Experimentally, PbTe0.5Se0.5 (alloy, Fm-3m) has a band gap of 0.3 eV (300 K, optical gap).
Task: estimate the DFT-r2SCAN result for tetragonal ordered PbTe0.5Se0.5 (P4/mmm, No. 123).
Answer: calculated band-gap energy 0.41 eV

Task: estimate the MACE-MPA-0 (machine-learned potential) result for W4FeCoB4 (C2/m).
Answer: atomic volume 10.4 A^3/atom

Task: estimate the PBEsol+D3(BJ) result for the orthorhombic SnCuInAg (100) surface (Pmn21, No. 31) (4.1 Å film).
Answer: workfunction 4.29 eV

Q: What does WC give for the tetragonal ZnCu2 (100) surface (I4/mmm, No. 139) (5.3 Å film)?
A: The D(E) averaged from about 0.2 eV below to about 0.2 eV above E_F is 0.324 states/eV per atom.

Task: estimate the DFT-PBEsol result for the cubic TlMgLi2 (110) surface (Fm-3m, No. 225) (4.7 Å film).
Answer: workfunction 3.42 eV

Q: What does SevenNet-l3i5 (machine-learned potential) give for the In_Sn defect in trigonal SnPb2Se3 (P-3m1, No. 164) (1 in 4)?
A: The ΔE_sub is 0.06 eV.

Task: estimate the DFT-PBEsol result for orthorhombic ordered TlSe0.25S0.75 (Fmm2, No. 42).
Answer: highest Γ-point phonon frequency of the simulation cell 282.8 1/cm and enthalpy of mixing ΔH_mix from the I4/mcm end members TlSe and TlS 3.205 meV per atom

Q: What does DFT-PBE give for the orthorhombic ordered Si0.5Sn0.5 (010) surface (Amm2, No. 38) (6.4 Å film, hydrogen-capped)?
A: The electron affinity (EA) is 3.96 eV.